First-principles data

| Crystal | Symmetry | System | Theory | Remark | Result | measured |
|---|---|---|---|---|---|---|
| Si5CGe4 | I-4m2 | -1% biaxial strain in the (001) plane | GGA-PBE | - | strain normal to the (001) plane 0.710 % | - |
| tetragonal PbSnO<sub>2</sub> | No. 99 | - | HSE06@PBE | - | computed band gap 1.23 eV | - |
| orthorhombic MgCoGeO<sub>4</sub> | No. 74 | biaxially strained by +0.5% in the (010) plane | DFT-LDA | - | computed smallest direct gap 0.271 eV | - |
| L12 AuAg<sub>3</sub> | - | - | CHGNet 0.3.0 (machine-learned potential) | - | volume 18.0 Å³ per atom | - |
| Sc2BiFeO6 | Cm | - | LAK | doubtful: it includes the strain energy of another functional's geometry | energy of formation -2.57 eV per atom | - |
| rhombohedral InGa<sub>2</sub>AlAs<sub>4</sub> | No. 160 | - | r²SCAN | - | computed band gap 0.25 eV | - |
| hexagonal Na<sub>2</sub>S | No. 194 | - | GGA-PBE | - | energy of formation -0.97 eV per atom | Na2S (Fm-3m): formation enthalpy = -365 kJ/mol (298 K, thermochemical tables) |
| cubic ordered AlP<sub>0.25</sub>As<sub>0.75</sub> | No. 215 | [001] axis strained uniaxially by +1% | HSE06@PBE | - | computed smallest direct gap 1.961 eV | - |
| Ir₂MoWO₈ | Pmmm, no. 47 | - | TPSS | doubtful: it includes the strain energy of another functional's geometry | energy of formation -1.31 eV per atom | - |
| tetragonal Hf<sub>2</sub>TiN<sub>3</sub> | No. 139 | - | SevenNet-0 (machine-learned potential) | - | energy of formation -1.81 eV per atom | - |
| hexagonal EuPb<sub>6</sub>F<sub>12</sub>Br<sub>2</sub> | No. 174 | - | PBE+U | - | largest spin moment on one atom 6.730 μB | - |
| orthorhombic PbHg<sub>4</sub>Se<sub>5</sub> | No. 44 | - | DFT-LDA | - | hole mass (harmonic mean over directions) 1.878 m_e | - |